ZrTi2MoSi8 [C222]; rev-vdW-DF2; DOS within ~0.4 eV of EF 0.350 states/eV per atom
ordered Sc0.25Al0.75N [P3m1], at 16 GPa; TPSS; electron effective mass m* 0.87 m0
PtCuAl2 [Cm]; GGA-PBEsol (remark: doubtful: it includes the strain energy of another functional's geometry); formation energy per atom -0.61 eV/atom
Zn2HfSiO6 [R3]; MACE-MPA-0 (machine-learned potential); elastic constant C44 101.8 GPa
TaMoCo4 [F-43m]; WC; DOS within ~0.2 eV of EF 1.720 states/eV per atom
InAlO3 [R3c], +0.75% uniaxial strain along [1-100]; DFT-LDA; electron effective mass m* 0.29 m0
Al4PNS3 [P-6m2]; PET-OMAD-S (machine-learned potential); minimum optical phonon frequency ω_min at the Γ point (imaginary modes negative) -234.4 1/cm
RuBiFe2O6 [R3], at 3 GPa; MACE-MPA-0 (machine-learned potential); cell volume per atom 12.0 Å³ per atom
ordered Hf0.5Ti0.5Si2 [F222]; revTPSS; DOS within ~0.2 eV of EF 0.347 states/eV per atom
GeSi2 [C2/c]; DFT-LDA; directional harmonic mean hole mass ⟨1/mh*⟩⁻¹ 0.218 m0
Mn6PtNiN2 [P4/mmm]; GGA-PBEsol; formation energy per atom -0.26 eV/atom
HfTiOs2As2 [Amm2]; PET-OMat-S (machine-learned potential); bulk modulus B0 194 GPa
ordered Sn0.5Ge0.5Se [R-3m], (0001)-plane biaxial strain: -1.2%; GGA-PBE; cell volume per atom 24.8 Å³ per atom
Sr2CoWO6 [Fm-3m], at 2 GPa; GGA-PBE; cell volume per atom 12.5 Å³ per atom [lab value: Sr2CoWO6 (P21/c) at ambient pressure: volume 12.39 Å³/atom (diffraction)]
CrMoC2 [R-3m]; GGA-PBE; DOS within ~0.2 eV of EF 0.508 states/eV per atom; average Fermi velocity 3.719 10⁵ m/s; degree of spin polarisation around EF 28.61 %; largest local spin magnetic moment μ_spin 1.842 μ_B
monoclinic GaAlO3 [C2/m]; GGA-PBEsol; lattice constant a 12.12 Å; unit cell dimension b 3.000 Å; c 5.718 Å; mass density 4.756 g/cm^3; mean NN distance 1.809 Å; lattice angle β of the conventional cell 103.5 degrees